Cs2Pb2Cl3I3 (space group Pmm2), 1 GPa / PBE+rVV10L / calculated band gap: 1.78 eV
BiInTa2Se8 (space group P2), 1.5 GPa / PBE+D3(BJ) / lattice parameter a: 5.729 Å / b-axis lattice constant: 7.799 Å / cell length c: 6.400 Å / D_calc: 7.651 g/cm3 / mean nearest-neighbour distance: 2.611 Å / shortest Bi–neighbor distance in the first coordination shell: 2.827 Å
Bi2Se3 (bismuth triselenide), 2D sheet / DFT-PBEsol / VBM depth below vacuum: 5.91 eV
LuNi2Si2 (space group I4/mmm), -1% biaxial strain in the (001) plane / DFT-r2SCAN (remark: without LO-TO splitting) / ω_max(Γ): 426 1/cm
MgZn2N2 (space group P-3m1) / PET-OMAD-S (machine-learned potential) / bulk modulus: 138 GPa
Sc2Ta2Al3 (space group P6/mmm), -0.5% biaxial strain in the (0001) plane / DFT-PBEsol / DOS near EF (about ±0.2 eV): 0.582 states/eV per atom / strain energy: 0.917 meV per atom / average in-plane stress (tensile positive): -1.459 GPa
TaNbC2 (space group R-3m), +2.4% (0001) biaxial strain / DFT-PBE / volume: 11.6 Å^3/atom
SiGe (space group Amm2), -1.2% biaxial strain in the (100) plane / GFN1-xTB (tight binding) (remark: without LO-TO splitting) / ω_max(Γ): 426 1/cm; vs experiment: Si0.5Ge0.5 (diamond-type random alloy, Fd-3m): highest zone-centre phonon 490 cm⁻¹ (film, 300 K, Raman scattering)
NiAs-type CrSb (space group P63/mmc) / PBE+rVV10L / calculated band gap: 0.00 eV; vs experiment: band gap 0 eV (a metal, no gap)
MnCoC2O6 (space group R-3) / DFT-PBE / volume: 10.0 Å^3/atom
Ba2BiTaO6 (space group C2/m) / DFT-PBE / enthalpy of formation: -2.54 eV per atom
NbNi3 (space group Pmmn) / DFT-r2SCAN / volume: 12.0 Å^3/atom; vs experiment: volume 12.44 Å³/atom (diffraction)
Cs2CdSe2O6 (space group R-3m), in the unit cell of Rb2CdSe2O6 / HSE06@PBE / calculated smallest direct gap: 5.815 eV
EuCd2Ag3 (space group Cmmm) / DFT-PBEsol / maximum site-projected spin moment: 6.579 μB
MgCuO2 (space group P-6m2), P3m1 order with 50% unlike pairs / DFT-PBEsol / DOS near EF (about ±0.4 eV): 0.418 states/eV per atom / total energy minus that of the P3m1 configuration in which 25% of pairs are unlike: -90.65 meV per atom
NaMoS3 (space group Pm-3m), 3 GPa / DFT (LDA) (remark: without LO-TO splitting) / ω_max(Γ): 405 1/cm
CsPbCl3 (cesium lead trichloride) (space group R3m) / DFT-PBEsol / lattice parameter a: 7.938 Å / cell length c: 9.724 Å / D_calc: 4.192 g/cm3 / mean nearest-neighbour distance: 3.027 Å / shortest Cs–neighbor distance in the first coordination shell: 3.910 Å / d_max from Cs to its first coordination shell: 4.029 Å; vs experiment: CsPbCl3 (cubic perovskite, Pm-3m): density 4.168 g/cm³ (323 K, X-ray)
InGaSe2 (space group P3m1), +0.75% (0001) biaxial strain / PBE+D3(BJ) / volume: 27.1 Å^3/atom
HfTa2NbO8 (space group Imm2), -2% uniaxial strain along [010] / rev-vdW-DF2 / DOS near EF (about ±0.4 eV): 0.363 states/eV per atom
WMoO6 (space group P4/nmm), +1% (001) biaxial strain / DFT-PBE / strain energy: 3.306 meV per atom / average in-plane stress (tensile positive): 3.846 GPa
ZrN (zirconium mononitride) (space group Fm-3m), in the unit cell of NbN / DFT-PBE (remark: doubtful) / Fermi-level density of states: 0.303 states/eV per atom / Fermi-surface average of vF: 11.03 10⁵ m/s
VTaSe4 (space group P-6m2) / DFT-r2SCAN (remark: doubtful: it includes the strain energy of another functional's geometry) / enthalpy of formation: -0.85 eV per atom
rock salt gallium(III) phosphide (space group Fm-3m) / DFT-PBE / DOS near EF (about ±0.2 eV): 0.531 states/eV per atom / Fermi-surface average of vF: 8.302 10⁵ m/s
In2ScAlN4 (space group Cm), in the unit cell of In2GaAlN4 / PET-MAD-S 1.6 (machine-learned potential) (remark: without LO-TO splitting) / ω_max(Γ): 707 1/cm